[DFT (PBE)] NaBaZrBiO6 (P4/nmm), under uniaxial strain of -1.5% in the [110] direction, other dimensions fixed: calculated band gap = 1.36 eV
[revPBE] Ru3Ga4 (C2/m), +0.5% biaxial strain parallel to (100): calculated band gap = 0.00 eV
[DFT (r2SCAN)] PtGe2 (Pnnm), +2% biaxial strain parallel to (001): calculated band gap = 0.00 eV; vs expt.: unstrained PtGe2 (Pnnm): band gap 0 eV (metallic, no gap)
[PBE+D3] Sb2Se2Te (R-3m), +2% biaxial strain parallel to (0001) (remark: doubtful: the gap is so narrow that the bands may be crossed or inverted): calculated band gap = 0.06 eV
[DFT (PBEsol)] CrOsO6 (P4/mbm), +1% biaxial strain parallel to (001): calculated band gap = 0.00 eV
[r2SCAN+rVV10] RuRhCo2 (Cmmm): calculated band gap = 0.00 eV
[PBE0@PBE] Ge2SSe (Pmn21), (010)-plane biaxial strain: -1.5%, cell clamped out of plane: calculated band gap = 1.60 eV; vs expt.: unstrained Ge2SSe (alloy, Pnma): band gap 1.38 eV (polarised absorption and photoreflectance)
[r2SCAN+rVV10] Ni2In3 (P-3m1), +2% biaxial strain parallel to (0001): calculated band gap = 0.00 eV
[MS2] InGa2PAs2 (Imm2): calculated band gap = 0.68 eV
[DFT (r2SCAN)] C (Fd-3m), under uniaxial strain of -1.5% in the [110] direction, other dimensions fixed: calculated band gap = 4.27 eV; vs expt.: C (diamond, Fd-3m): band gap 5.45 eV (undoped)
[rSCAN] Ta2GaAl (Pmmm): calculated band gap = 0.00 eV
[PBE+D3] Ga5AlN6 (P3m1): calculated band gap = 2.18 eV
[DFT (LDA)] ferroelectric LiNbO3 (R3c), -1% biaxial strain parallel to (10-10): calculated band gap = 3.32 eV; vs expt.: unstrained LiNbO3 (R3c): band gap 4.0 eV (approximate value)
[PBE+D3(BJ)] 2H-AgGaO2, (0001)-plane biaxial strain: -3.6%, cell clamped out of plane: calculated band gap = 0.68 eV; vs expt.: unstrained AgGaO2 (β, cristobalite type): band gap 2.18 eV
[HSE06@PBE] In4Al2P3As3 (Pmm2): calculated band gap = 1.38 eV
[AM05] MoGa4 (Immm), at 4 GPa: calculated band gap = 0.00 eV
[PBE0@PBE] ZrSe2, 2D form: calculated band gap = 1.85 eV
[DFT (PBE)] Mn2B (I4/mcm): calculated band gap = 0.00 eV; vs expt.: Mn2B (phase not stated): band gap 0 eV (a metal, no gap)
[HSE06@PBE] monoclinic InGaO3 (C2/m), +4.5% biaxial strain in the (010) plane: calculated band gap = 2.86 eV; vs expt.: unstrained InGaO3 (β-Ga2O3 type, C2/m): band gap 3.3 eV (approximate)
[DFT (PBE)] Li2NiAlO4 (C2/m), (001)-plane biaxial strain: +1.5%, cell clamped out of plane: calculated band gap = 0.00 eV
[rVV10] AlB2Sb3 (Amm2): calculated band gap = 0.32 eV
[PBE+D3(BJ)] TaPtSe4 (P2/m), external pressure of 6 GPa: calculated band gap = 0.00 eV
[DFT (PBEsol)] cubic SrHfO3 (Pm-3m): calculated band gap = 3.76 eV; vs expt.: band gap 6.1 eV (cubic perovskite)
[HSEsol] BaCaTi2O6 (P4/mmm): calculated band gap = 3.22 eV
[HSEsol] Ti3SiO8 (C2/m), -1% biaxial strain parallel to (001): calculated band gap = 2.98 eV
[hybrid DFT (HSE06)] LuYAl2O6 (Pmma), Pmma configuration, 33% heteroatomic pairs: calculated band gap = 6.18 eV
[DFT (PBE)] Ge6O (P-31m), external pressure of 10 GPa: calculated band gap = 0.00 eV
[PBE0@PBE] MgB2Cl8 (P-3m1): calculated band gap = 5.72 eV
[DFT (LDA)] In7AlN8 (Pm), +1% biaxial strain parallel to (001) (remark: doubtful: the gap is so narrow that the bands may be crossed or inverted): calculated band gap = 0.05 eV
[DFT (LDA)] SnGeSi14 (P-42m): calculated band gap = 0.20 eV
[DFT (r2SCAN)] Sr3ZrTi2O9 (P4/mmm), -1% biaxial strain in the (110) plane: calculated band gap = 2.25 eV
[DFT (PBE)] InGaPSb (P3m1), (0001)-plane biaxial strain: +1%, cell clamped out of plane: calculated band gap = 0.00 eV